{"formula": "B2NP", "sg": "I-42d", "case": "-1.2% (001) biaxial strain", "xc": "DFT-r2SCAN", "total energy per atom referenced to zero strain [meV/atom]": 4.686, "average in-plane normal stress (+ tensile, − compressive) [GPa]": -7.103}
{"formula": "La2YAlN", "sg": "P4/mmm", "xc": "PET-OMAD-S (machine-learned potential)", "G_H [GPa]": 31.97, "E_Hill [GPa]": 83.17, "Γ-point frequency of the computational cell's topmost phonon branch [1/cm]": 305.7, "VRH Poisson's ratio": 0.301, "polycrystalline longitudinal sound velocity [km/s]": 4.502, "v_t (polycrystal) [km/s]": 2.402}
{"formula": "Au4SnGe3As4", "sg": "P1", "xc": "SevenNet-l3i5 (machine-learned potential)", "volume [A^3/atom]": 23.8}
{"formula": "ordered Ba0.5Sr0.5Au2", "sg": "P6/mmm", "xc": "DFT-PBEsol", "density of states N(E) averaged over approximately E_F ± 0.2 eV [states/eV per atom]": 0.315, "direction-averaged ω_p [eV]": 4.482, "Drude ħω_p (ab-plane component) [eV]": 4.997, "unscreened plasma frequency along c [eV]": 3.213, "direction-averaged ρλ [10⁻¹⁶ Ω m²]": 20.74, "basal-plane resistivity scaling figure of merit (ρ_0λ) [10⁻¹⁶ Ω m²]": 16.84}
{"formula": "EuMn2As2", "sg": "P-3m1", "xc": "PET-OMat-S (machine-learned potential)", "remark": "not the ground state", "formation energy per atom [eV/atom]": -0.52}
{"formula": "Ti2Ir", "sg": "I4/mmm", "xc": "rev-vdW-DF2", "lowest optical phonon frequency at Γ (imaginary shown as negative) [1/cm]": 173.4}
{"formula": "HfNF", "sg": "R-3m", "xc": "optB88-vdW", "volume [A^3/atom]": 11.5}
{"formula": "BaO2", "sg": "Cmcm", "xc": "DFT-PBEsol", "crystallographic density D_x [g/cm^3]": 4.744, "nearest-neighbor distance averaged over all atoms [Å]": 1.856, "unit-cell edge length a [Å]": 6.050, "unit-cell edge length b [Å]": 7.594, "unit cell dimension c [Å]": 5.160, "Ba-site bond length averaged over the 8 nearest neighbours [Å]": 2.670, "experiment": "BaO2 (tetragonal, I4/mmm): density 5.43 g/cm³"}
{"formula": "Rb2MnBr4", "sg": "I4/mmm", "xc": "DFT-r2SCAN", "remark": "not the ground state", "volume [A^3/atom]": 34.7}
{"formula": "ScCdNi4", "sg": "F-43m", "case": "lattice fixed to that of ScMnNi4", "xc": "AM05", "density of states N(E) averaged over approximately E_F ± 0.2 eV [states/eV per atom]": 0.682}
{"formula": "Cu3PtCd8", "sg": "Pm-3m", "xc": "HISS", "calculated energy band gap [eV]": 0.00}
{"formula": "Ga3PAs2", "sg": "I-4m2", "xc": "DFT-r2SCAN", "remark": "doubtful: two programs disagree under PBEsol", "c-axis κ_lat at room temperature [W m⁻¹ K⁻¹]": 29.75}
{"formula": "MgPb3Sn2S6", "sg": "P3m1", "case": "lattice fixed to that of MgPb3Sn2Se6", "xc": "r²SCANh", "calculated lowest direct band-gap energy E_dir [eV]": 1.608}
{"formula": "Cd5HgSe4Te2", "sg": "P3m1", "xc": "SevenNet-0 (machine-learned potential)", "volume [A^3/atom]": 32.2}
{"formula": "Ga2AlBSb4", "sg": "P3m1", "xc": "DFT-HSE06", "bulk modulus B [GPa]": 61}
{"formula": "YZrGe", "sg": "P4/nmm", "xc": "MS0", "formation energy per atom [eV/atom]": -0.78}
{"formula": "rhombohedral lithium metaniobate", "sg": "R3c", "case": "+1% (11-20) biaxial strain", "xc": "N12", "volume [A^3/atom]": 10.5, "experiment": "unstrained LiNbO3 (R3c): volume 10.63 Å³/atom (293 K, diffraction)"}
{"formula": "TaVGe", "sg": "Imma", "xc": "MACE-MPA-0 (machine-learned potential)", "bulk modulus B [GPa]": 197}
{"formula": "InGa2AlSb4", "sg": "R3m", "xc": "DFT-r2SCAN", "remark": "doubtful: the gap is so narrow that the bands may be inverted", "harmonic mean of the directional hole effective masses [m_e]": 0.070}
{"formula": "Ta5Ru", "sg": "Cmmm", "xc": "DFT-PBEsol", "density of states N(E) averaged over approximately E_F ± 0.2 eV [states/eV per atom]": 0.778, "G_H [GPa]": 76.26, "E_Hill [GPa]": 206.0, "direction-averaged ω_p [eV]": 6.223, "direction-averaged ρλ [10⁻¹⁶ Ω m²]": 8.011, "VRH Poisson's ratio": 0.351}
{"formula": "Cu2SnTe3", "sg": "Cm", "xc": "PET-OMat-S (machine-learned potential)", "volume [A^3/atom]": 29.4}
{"formula": "Fr2RbBiF6", "sg": "Fm-3m", "xc": "DFT-r2SCAN", "electron effective mass m* [m_e]": 1.00}
{"formula": "MgZnGe2As4", "sg": "I-4", "xc": "DFT-r2SCAN", "formation energy per atom [eV/atom]": -0.29}
{"formula": "NaBaAgSnSe4", "sg": "I-4", "xc": "DFT-r2SCAN", "remark": "without LO-TO splitting", "maximum zone-center phonon frequency (no LO-TO splitting) [1/cm]": 235}